Calculated properties

PET-MAD-S 1.6 (machine-learned potential) predicts that MoZrN2 (#164) ((11-20)-plane biaxial strain: +1%) has a mean atomic volume of 11.4 Å³ per atom. PET-MAD-S 1.6 (machine-learned potential) predicts that Na5InS4 (P21/m) (-0.75% biaxial strain in the (010) plane) has a mean atomic volume of 22.9 Å³ per atom. DFT (PBEsol) predicts that CuAsC2O6 (#148) has a mean atomic volume of 10.2 Å³ per atom. PBE+rVV10L gives cinnabar-type mercury monoxide (#152) a mean atomic volume of 17.1 Å³ per atom. As measured, HgO (Imm2) has a volume of 16.13 Å³/atom (diffraction). DFT-LDA predicts that ordered CdSe0.5Te0.5 (#166) has a mean atomic volume of 24.2 Å³ per atom. CHGNet 0.3.0 (machine-learned potential) gives RuZrN2 (#166) (at 10 gigapascals) a mean atomic volume of 10.7 Å³ per atom. PET-OMAD-S (machine-learned potential) gives cubic double perovskite TaBiBa2O6 ((001)-plane biaxial strain: +1.6%) a mean atomic volume of 16.1 Å³ per atom. PBE+D3(BJ) predicts that indium(II) selenide (#194) (starting from the wurtzite structure) has a mean atomic volume of 30.4 Å³ per atom. PET-OMat-S (machine-learned potential) gives Ti2TaAlC2 (P63/mmc) (-1.2% biaxial strain in the (0001) plane) a mean atomic volume of 12.9 Å³ per atom. DFT-LDA gives BC2As (#25) ((100)-plane biaxial strain: +1%) a mean atomic volume of 9.2 Å³ per atom. DFT (PBEsol) gives VZr3C4 (#221) a mean atomic volume of 11.8 Å³ per atom. PET-OMat-S (machine-learned potential) predicts that Al8Cu3Ti (#21) has a mean atomic volume of 16.0 Å³ per atom. DFT (PBE) gives tetragonal lead(II) titanate (#99) ((110)-plane biaxial strain: +2%) (remark: doubtful: it relaxed to a cell whose proportions differ from the given one's by over 8%) a mean atomic volume of 14.5 Å³ per atom. In experiments on unstrained PbTiO3 (P4mm), the volume is 12.63 Å³/atom (diffraction). DFT (PBEsol) predicts that Bi2MnFeO6 (R3) (+2% biaxial strain in the (0001) plane) has a mean atomic volume of 11.8 Å³ per atom. rVV10 gives B2NAs (#38) a mean atomic volume of 14.0 Å³ per atom. PET-OMat-S (machine-learned potential) gives Nb2TaTiN4 (#123) (at 3 gigapascals) a mean atomic volume of 10.6 Å³ per atom.